First-principles data

Within LAK, zinc-blende AlAs in F-43m is found to have a lattice parameter along the a axis of 5.732 Å. As measured, it has a = 5.66 Å (cubic, single crystal, 300 K).
Within GGA-PBE, β-ruthenium tetraphosphide is found to have a lattice parameter along the a axis of 4.745 Å, a β of 90.36 deg and an angle between the a and b axes of 100.44 deg. In the lab, it shows a = 4.713 Å (diffraction, on the paper's own axes).
B32 InLi was studied in HSE06 hybrid DFT, where its lattice parameter along the a axis equals 6.816 Å. As measured, it has a = 6.792 Å (Zintl phase).
Within rev-vdW-DF2, C14 Os2Y is found to have a lattice parameter along the a axis of 5.292 Å and a lattice constant c of 8.838 Å. Experiment gives it a = 5.307, c = 8.786 Å (MgZn2 type (C14)).
Within r2SCAN meta-GGA, Sn7Ru3 in Im-3m is found to have a lattice parameter along the a axis of 9.402 Å. When it is measured, a = 9.353 Å (293 K, diffraction).
Within MS2, sillenite Bi12GeO20 is found to have a lattice parameter along the a axis of 10.131 Å. As measured, it has a = 10.146 Å (single crystal).
scandium chloride in R-3 was studied in MS2, where its lattice parameter along the a axis equals 6.429 Å and its lattice constant c equals 18.870 Å. When it is measured, a = 6.38, c = 17.79 Å (hexagonal).
ulexite (NaCaB5O6(OH)6·5H2O) was studied in GGA-PBEsol, where its lattice parameter along the a axis equals 6.549 Å, its unit-cell parameter b equals 8.636 Å, its lattice constant c equals 12.671 Å, its angle between the b and c axes equals 104.72 deg, its β equals 90.61 deg and its angle between the a and b axes equals 108.24 deg.
orthorhombic aluminum tungstate was studied in SCAN, where its lattice parameter along the a axis equals 12.543 Å, its unit-cell parameter b equals 9.037 Å and its lattice constant c equals 9.131 Å.
Mn5Si3-type Zr5Si3 was studied in B3LYP, where its lattice parameter along the a axis equals 8.041 Å and its lattice constant c equals 5.617 Å. Experiment gives it a = 7.88 Å (Mn5Si3 type, carbon-stabilised).
Within AM05, L12 PtFe3 is found to have a lattice parameter along the a axis of 3.623 Å. In experiments on it, a = 3.72 Å.
AuHf2 in I4/mmm was studied in B3LYP, where its lattice parameter along the a axis equals 3.267 Å and its lattice constant c equals 11.885 Å. In experiments on it, a = 3.231, c = 11.606 Å (diffraction).
SrFe2As2 in I4/mmm was studied in vdW-DF3-opt2, where its lattice parameter along the a axis equals 3.896 Å and its lattice constant c equals 12.017 Å. In experiments on SrFe2As2 (I4/mmm), a = 3.929, c = 12.317 Å (ThCr2Si2 type, single crystal, 250 K, single-crystal x-ray diffraction).
chromium gallium carbide in P6_3/mmc was studied in revTPSS, where its lattice parameter along the a axis equals 2.843 Å and its lattice constant c equals 12.470 Å. In the lab, Cr2GaC (P63/mmc) shows a = 2.88, c = 12.61 Å (MAX phase).
Within MS2, CeMoO4Cl in Pc is found to have a lattice parameter along the a axis of 9.569 Å, a unit-cell parameter b of 5.838 Å, a lattice constant c of 7.866 Å and a β of 90.05 deg.
strontium yttrium tantalate in P2_1/c was studied in r2SCAN+D3, where its lattice parameter along the a axis equals 5.790 Å, its unit-cell parameter b equals 5.867 Å, its lattice constant c equals 10.042 Å and its β equals 125.03 deg.